{"formula": "Sr2WO5", "sg": "Pnma", "xc": "DFT (PBE)", "formation energy [eV per atom]": -2.7}
{"formula": "TaWMo4P6", "sg": "Pmm2", "xc": "PET-MAD-S 1.6 (machine-learned potential)", "formation energy [eV per atom]": -0.7}
{"formula": "InGa2AlO6", "sg": "R3", "xc": "DFT (PBEsol)", "remark": "doubtful: it includes the strain energy of another functional's geometry", "formation energy [eV per atom]": -2.1}
{"formula": "Nb2CP", "sg": "P63/mmc", "xc": "PET-OMAD-S (machine-learned potential)", "formation energy [eV per atom]": -0.9}
{"formula": "Si11GeN16", "sg": "P1", "xc": "PBE+D3(BJ)", "remark": "doubtful: it includes the strain energy of another functional's geometry", "formation energy [eV per atom]": -1.1}
{"formula": "Mg2TiSiO6", "sg": "R3", "xc": "RPBE", "remark": "doubtful: it includes the strain energy of another functional's geometry", "formation energy [eV per atom]": -2.6}
{"formula": "LaYSc2O6", "sg": "P4/mmm", "xc": "DFT (PBEsol)", "remark": "doubtful: it includes the strain energy of another functional's geometry", "formation energy [eV per atom]": -3.5}
{"formula": "LaLuAl2O6", "sg": "Fm-3m", "xc": "SevenNet-l3i5 (machine-learned potential)", "formation energy [eV per atom]": -3.2}
{"formula": "CoTiO2Br2", "case": "sheet", "xc": "DFT (PBEsol)", "formation energy [eV per atom]": -1.6}
{"formula": "Si3N2O3", "sg": "Cmc2_1", "xc": "PBE+D3", "remark": "doubtful: it includes the strain energy of another functional's geometry", "formation energy [eV per atom]": -1.7}
{"formula": "Li4AgF5", "sg": "R-3m", "xc": "DFT (PBE)", "formation energy [eV per atom]": -2.5}
{"formula": "DyRe2Fe10", "sg": "Immm", "xc": "DFT (PBE)", "formation energy [eV per atom]": 0.0}
{"formula": "Cd4HfSnO8", "sg": "P2/m", "xc": "DFT (PBEsol)", "remark": "doubtful: it includes the strain energy of another functional's geometry", "formation energy [eV per atom]": -1.7}
{"formula": "TaNbRe2", "sg": "P2/m", "xc": "DFT (PBE)", "formation energy [eV per atom]": -0.2}
{"formula": "In4AlN5", "sg": "R-3m", "xc": "MACE-MPA-0 (machine-learned potential)", "formation energy [eV per atom]": 0.0}
{"formula": "WMoCo6", "sg": "P-6m2", "xc": "DFT (PBEsol)", "formation energy [eV per atom]": -0.1}
{"formula": "rock-salt InAs", "xc": "PET-MAD-S 1.6 (machine-learned potential)", "formation energy [eV per atom]": -0.1, "experiment": "InAs (F-43m): formation enthalpy = -58.6 kJ/mol (298 K)"}
{"formula": "rutile-type RhO2", "xc": "MACE-MPA-0 (machine-learned potential)", "formation energy [eV per atom]": -0.9, "experiment": "formation enthalpy = -245 kJ/mol (extrapolated from measurements at 850 to 1,050 K, at 298 K, from a solid-state electrochemical cell's emf)"}
{"formula": "HfMn3Fe3Ge6", "sg": "P2", "xc": "DFT (PBEsol)", "formation energy [eV per atom]": -0.3}
{"formula": "CoCu3", "sg": "Pmmm", "xc": "DFT (PBE)", "remark": "doubtful: it includes the strain energy of another functional's geometry", "formation energy [eV per atom]": 0.2}
{"formula": "SnVMoSe6", "sg": "P3m1", "xc": "r²SCAN+rVV10", "remark": "doubtful: it includes the strain energy of another functional's geometry", "formation energy [eV per atom]": -0.5}
{"formula": "BiNbTe4", "sg": "Imma", "xc": "DFT-LDA", "remark": "doubtful: it includes the strain energy of another functional's geometry", "formation energy [eV per atom]": -0.2}
{"formula": "PtPb2", "sg": "P31m", "xc": "PET-MAD-S 1.6 (machine-learned potential)", "remark": "doubtful: it includes the strain energy of another functional's geometry", "formation energy [eV per atom]": -0.2}
{"formula": "CdGeCO", "sg": "P3m1", "xc": "MACE-MPA-0 (machine-learned potential)", "formation energy [eV per atom]": 0.3}